Simulation summary

1. Be2PN3 in Cmc21: DD-RSH-CAM calculated electronic band gap 7.37 eV
2. RbK2Cu3P2 in R-3m: r2SCAN Debye temperature (elastic) 234.2 K
3. Pb3O4 in P42/mbc, +1% biaxial strain in the (100) plane: r2SCAN volume 18.9 Å^3/atom [measured: unstrained Pb3O4 (P42/mbc): volume 18.20 Å³/atom (293 K, diffraction)]
4. AgIn4I5 in R-3m: PBEsol (remark: doubtful) one-third of the trace of the high-frequency dielectric tensor 9.220, direction-averaged n(0) 3.036
5. AlPO2Se2 in P1: PBEsol aggregate shear-wave velocity V_S 2.280 km s⁻¹, Debye temperature (elastic) 272.2 K
6. WMoAs2Br2 in P3m1, biaxial ε_∥ = -1%, (0001) plane: TASK CBM effective mass 0.54 m0
7. HfTi3C3Si in R3m, -0.5% uniaxial strain along [0001]: SOGGA N(E) within ~0.2 eV of E_F 0.281 states/eV per atom
8. X2-yttrium oxyorthosilicate in C2/c, biaxial ε_∥ = +2%, (001) plane: r2SCAN longest Y–X distance (X = first-shell neighbor) 2.594 Å, out-of-plane strain ε_⊥ for the (001) orientation -1.269 %
9. AuCuIn2Bi4 in P3m1: LDA (remark: doubtful) N(E) within ~0.2 eV of E_F 0.489 states/eV per atom
10. Sc3Ga2Al3N8 in Cmm2: r2SCAN formation energy from the elements -1.42 eV atom⁻¹
11. CsCrTe2 in R3m, biaxial ε_∥ = -0.5%, (0001) plane: PBEsol CBM effective mass 0.33 m0
12. delta-GaSe in P63mc: GAM CBM effective mass 0.13 m0 [measured: GaSe (phase not stated): electron mass 1.6 m_e (along c, indirect-gap conduction band minimum)]
13. Cd5SeTe4 in I-4: PBE0@PBE calculated minimum direct band gap 1.945 eV [measured: Cd5SeTe4 (alloy, F-43m): band gap 1.43 eV (photoluminescence)]
14. CdHgZn3Se5 in Imm2: r2SCAN volume 25.2 Å^3/atom
15. Ag3Ni3Al in R3m: EAM (force field) (remark: without LO-TO splitting) highest optical phonon frequency at Γ 288 cm⁻¹
16. α-cristobalite germanium(IV) oxide: rev-vdW-DF2 bulk modulus 28 GPa [measured: GeO2 (amorphous): bulk modulus 24 GPa (adiabatic)]
17. Cd2LuSbO6 in C2/m: r2SCAN median energy of optical transitions 8.862 eV
18. Hg5STe4 in Imm2: PET-OMat-S+D3(BJ) (machine-learned potential) volume 33.1 Å^3/atom
19. tungsten diarsenide in C2/m: RPA@r2SCAN formation energy from the elements 0.48 eV atom⁻¹
20. C2I4O2Pt2 in C2/c: HSE06+D3(BJ) calculated minimum direct band gap 2.643 eV
21. MoNi2Si2 in I4/mmm: PBEsol (remark: without LO-TO splitting) highest optical phonon frequency at Γ 575 cm⁻¹
22. HfCo2NiSi5 in P3m1, -0.8% uniaxial strain along [0001]: r2SCAN mean ε_trans 0.262 %
23. FeNi2Au in R-3m: EAM (force field) wavenumber of the lowest-lying optical phonon at the Brillouin zone centre (negative if imaginary) 55.70 cm⁻¹
24. NiPt5 in P4/mmm: r2SCAN (remark: doubtful) magnetic moment per atom 0.52 μB/atom